First-principles data

HSEsol predicts that trigonal NbSi$_5$C$_4$Ge$_2$ (P3m1) has a volume of 13.3 Å³/atom.
DFT (PBEsol) gives SrHgIn2Ge (I4mm) a volume of 26.0 Å³/atom.
hybrid DFT (HSE06) gives orthorhombic PbCdSe$_2$ (Pmc2$_1$) a volume of 33.5 Å³/atom.
N12 gives tetragonal AgGaZn$_5$ (P4/mmm) a volume of 16.3 Å³/atom.
hybrid DFT (HSE06) gives tetragonal LiAgSO$_4$ (I$\bar{4}$) a volume of 14.1 Å³/atom.
EAM (force field) predicts that rhombohedral Pt$_2$Au$_3$ (R$\bar{3}$m) ((0001) biaxial strain, ε = +1%) has a volume of 17.6 Å³/atom.
r²SCAN+D3(BJ)-ATM predicts that tetragonal BiTaS$_4$ (I4$_1$/a) has a volume of 23.7 Å³/atom.
As measured, YCu2In (Fm-3m) has a volume of 17.98 Å³/atom (diffraction). rMS-RPBEl predicts that Heusler YCu$_2$In has a volume of 18.1 Å³/atom.
DFT (LDA) predicts that trigonal In$_2$Bi$_2$Se$_5$ (P$\bar{3}$m1) ((0001) biaxial strain, ε = -3%) has a volume of 25.1 Å³/atom.
OFR2 predicts that trigonal IrAl (P3m1) has a volume of 14.2 Å³/atom.
r²SCAN-L predicts that trigonal RaCd$_2$Sb$_2$ (P$\bar{3}$m1) (6 GPa) has a volume of 30.4 Å³/atom.
r²SCAN+D3(BJ) predicts that orthorhombic Rb$_2$K$_2$Sr$_3$CaBi$_4$ (Fmm2) has a volume of 44.7 Å³/atom.
DFT (r2SCAN) predicts that rhombohedral HfNb$_3$Se$_6$ (R$\bar{3}$) has a volume of 24.2 Å³/atom.
AM05 predicts that Ti2In2N (R-3m) has a volume of 16.1 Å³/atom.
DFT (LDA) gives KRbLi2ZrTe4 (P2) a volume of 32.0 Å³/atom.
PET-OMAD-S (machine-learned potential) gives monoclinic Nb$_2$H (C2/m) a volume of 12.5 Å³/atom.
DFT (PBEsol) gives orthorhombic BaCaZnSe$_3$ (Cmcm) a volume of 26.4 Å³/atom.
Stillinger-Weber (force field) gives tetragonal Hg$_6$S$_3$Se$_2$Te (P$\bar{4}$m2) a volume of 27.4 Å³/atom.
r²SCAN+SOC predicts that hexagonal YRuZn (P$\bar{6}$m2) has a volume of 19.1 Å³/atom.
DFT (PBEsol) gives tetragonal CaAuHg$_3$ (I4mm) a volume of 23.9 Å³/atom.
AM05 gives tetragonal TaAu$_6$Al (P4/mmm) a volume of 16.9 Å³/atom.
hybrid DFT (HSE06) gives antiperovskite Co$_3$InN a volume of 11.1 Å³/atom.
HSE12+SOC gives CsRbPtC2 (P3m1) a volume of 28.1 Å³/atom.
Experimentally, La2ZnTiO6 (P21/c) has a volume of 12.33 Å³/atom (diffraction). r²SCAN+D3(BJ)-ATM gives La2ZnTiO6 (R-3) a volume of 12.2 Å³/atom.
rigid-ion Morse (force field) gives trigonal Ca$_2$ZnO$_3$ (P$\bar{3}$m1) a volume of 12.1 Å³/atom.
PET-OMAD-S (machine-learned potential) gives rhombohedral AgCu (R$\bar{3}$m) a volume of 14.2 Å³/atom.
DFT (r2SCAN) gives monoclinic KLa$_2$NbO$_6$ (C2/m) ((010) biaxial strain, ε = +1.5%) a volume of 16.1 Å³/atom.
hybrid DFT (HSE06) gives tetragonal MgZr$_2$Rh (P4mm) a volume of 19.5 Å³/atom.
Experiment gives PdF4 (Fdd2) a volume of 12.57 Å³/atom (diffraction). MACE-MPA-0+D3(BJ) (machine-learned potential) gives orthorhombic palladium tetrafluoride (PdF$_4$) (Fdd2) a volume of 13.5 Å³/atom.
DFT (PBEsol) gives tetragonal BaCu$_2$BP (I4mm) a volume of 17.1 Å³/atom.
SevenNet-0 (machine-learned potential) gives monoclinic Ta$_4$CO (C2/m) a volume of 14.0 Å³/atom.
When GeS2 (I-42d) is measured, the volume is 22.88 Å³/atom (diffraction). r²SCAN0 gives tetragonal germanium(IV) sulfide (GeS$_2$) (I4/mcm) a volume of 19.1 Å³/atom.